DFT results

We ran PBEsol+SOC on CrAlF₆ (R3̄) and found that its max. atomic spin moment ms is 2.790 μB and its largest magnitude of the atomic orbital moment μL is 0.039 μB. When C₂H₇N₃S₂ (P1̄) (at 1 gigapascals) is calculated with DD-r2SCANH, the theoretical band gap is 3.23 eV. When Ca₂Rh (Pnma) is calculated with PET-OMat-S (machine-learned potential), the θD from elastic constants is 234.2 K. When Cu₂NBr (P6̄m2) is calculated with PBEsol, the calculated density is 5.792 g cm⁻³, the mean nearest-neighbor separation is 2.012 Å, the lattice parameter along the a axis is 3.593 Å, the lattice parameter c is 17.01 Å and the d_avg (Br site to first-shell neighbours) is 2.071 Å. When Mg₂HgZn₂Te₅ (I4̄m2) is calculated with r2SCAN-L, the theoretical band gap is 1.29 eV. When Mn4AuC2As (P-6m2) is calculated with HSE06, the spin polarisation of the electronic states near the Fermi level is 33.99 % and the max. atomic spin moment ms is 3.761 μB. We ran TASK on C₈H₁₂S₄ (P1̄) (at 1 gigapascals) (remark: doubtful) and found that its hole effective mass (harmonic mean over directions) is 2.277 m0. We ran PBEsol+SOC on zinc-blende ZnPo and found that its volume per atom is 31.6 Å³ per atom. When ZnPo (F-43m) is measured, the volume is 31.39 Å³/atom (diffraction). When Ba₂ZrGeO₆ (P4/mmm) (P4/mmm-type order, 67% pairs of dissimilar atoms) is calculated with PBEsol, the volume per atom is 13.2 Å³ per atom. When MoNbV₂C₃ (R3m) is calculated with HSE12s, the theoretical band gap is 0.00 eV. We ran Stillinger-Weber (force field) on CdHg₃Zn₃Te₇ (R3m) ((0001) biaxial strain, ε = +2.4%) and found that its volume per atom is 32.1 Å³ per atom. We ran r2SCAN on CoPt₆In (P4/mmm) ((001) biaxial strain, ε = +1%) (remark: not the ground state) and found that its density of states N(E) averaged over approximately EF ± 0.2 eV is 0.787 states/eV per atom, its spin polarisation of the electronic states near the Fermi level is 5.34 %, its max. atomic spin moment ms is 2.357 μB, its elastic strain energy is 2.279 meV atom⁻¹ and its average in-plane stress (tensile positive) is 2.325 GPa. When BAl₂N₂As (P3m1) is calculated with PBEsol, the theoretical minimum vertical band gap is 0.427 eV. When TiTa₂Mo (Immm) is calculated with PBEsol, the incompressibility is 192 GPa. When Cd₃SeTe₂ (C2) (using the Hg₃SeTe₂ cell parameters) is calculated with PET-OMAD-S (machine-learned potential), the VRH shear modulus G is 17.85 GPa, the Young's modulus (Voigt–Reuss–Hill average) is 47.74 GPa, the VRH Poisson's ratio is 0.338, the longitudinal sound velocity vl (polycrystalline) is 3.338 km s⁻¹, the transverse wave speed cT in a polycrystalline solid is 1.653 km s⁻¹ and the θD from elastic constants is 180.9 K. When YLuTi2O6 (P-3m1) (on the lattice of YLuAl2O6) is calculated with r2SCAN, the density of states N(E) averaged over approximately EF ± 0.2 eV is 0.400 states/eV per atom, the spin polarisation of the electronic states near the Fermi level is 50.16 % and the max. atomic spin moment ms is 0.166 μB.